Calculated properties

1. C4Ta3W (space group Pm-3m, #221): DFT (PBEsol) (remark: without LO-TO splitting) highest phonon wavenumber at q = 0 (without LO–TO splitting) 638 cm-1
2. WMoO6 (space group P4mm), at 6 GPa: DFT (PBE) (remark: without LO-TO splitting) highest phonon wavenumber at q = 0 (without LO–TO splitting) 1034 cm-1
3. F6SiTl2 (space group Fm-3m, #225): DFT (PBEsol) (remark: without LO-TO splitting) highest phonon wavenumber at q = 0 (without LO–TO splitting) 700 cm-1; vs experimental value: highest zone-centre phonon = 690 cm⁻¹ (powder, ATR infrared spectroscopy)
4. NaCuCr2F8 (space group Immm): PET-OMat-S (machine-learned potential) (remark: without LO-TO splitting) highest phonon wavenumber at q = 0 (without LO–TO splitting) 512 cm-1
5. CuAlTe2 (space group P3m1), +0.5% biaxial strain in the (0001) plane: DFT (PBEsol) (remark: without LO-TO splitting) highest phonon wavenumber at q = 0 (without LO–TO splitting) 352 cm-1
6. In2PPt8 (space group P4/mmm, #123): PET-OMAD-S (machine-learned potential) (remark: without LO-TO splitting) highest phonon wavenumber at q = 0 (without LO–TO splitting) 332 cm-1
7. Ba2SeS (space group P4/mmm): DFT (PBEsol) (remark: without LO-TO splitting) highest phonon wavenumber at q = 0 (without LO–TO splitting) 147 cm-1
8. S2Sb2Te (space group I4/mmm, #139): DFT (PBEsol) (remark: without LO-TO splitting) highest phonon wavenumber at q = 0 (without LO–TO splitting) 291 cm-1
9. hexagonal diamond Si (space group P63/mmc, #194), (0001) plane strained biaxially by -2.25%, remaining dimensions unchanged: SCC-DFTB (tight binding) (remark: without LO-TO splitting) highest phonon wavenumber at q = 0 (without LO–TO splitting) 521 cm-1; vs experimental value: unstrained Si (4-layer polytype, P63/mmc): highest zone-centre phonon = 516 cm⁻¹ (powder, Raman at room temperature)
10. Fe2NiPt (space group Cmmm, #65): MACE-MPA-0 (machine-learned potential) (remark: without LO-TO splitting) highest phonon wavenumber at q = 0 (without LO–TO splitting) 256 cm-1
11. Se2Ti, freestanding sheet, in the TiS2 lattice: SevenNet-0 (machine-learned potential) (remark: without LO-TO splitting) highest phonon wavenumber at q = 0 (without LO–TO splitting) 324 cm-1
12. SeZn (space group P4/nmm, #129), (001) plane strained biaxially by +3%, remaining dimensions unchanged: PBE+D3(BJ) (remark: without LO-TO splitting) highest phonon wavenumber at q = 0 (without LO–TO splitting) 230 cm-1; vs experimental value: unstrained SeZn (zinc blende, F-43m): highest zone-centre phonon = 205 cm⁻¹ (powder, 300 K, Raman scattering)
13. ordered Zn0.8Hg0.2Te (space group Imm2, #44): DFT (PBE) (remark: without LO-TO splitting) highest phonon wavenumber at q = 0 (without LO–TO splitting) 177 cm-1
14. HfSiTe, freestanding sheet, +2% in-plane biaxial strain: optB88-vdW (remark: without LO-TO splitting) highest phonon wavenumber at q = 0 (without LO–TO splitting) 314 cm-1
15. O9Pb3TiZr2 (space group Cmmm, #65): MACE-MPA-0 (machine-learned potential) (remark: without LO-TO splitting) highest phonon wavenumber at q = 0 (without LO–TO splitting) 793 cm-1
16. In6N5P (space group Cm, #8): MACE-MPA-0 (machine-learned potential) (remark: without LO-TO splitting) highest phonon wavenumber at q = 0 (without LO–TO splitting) 518 cm-1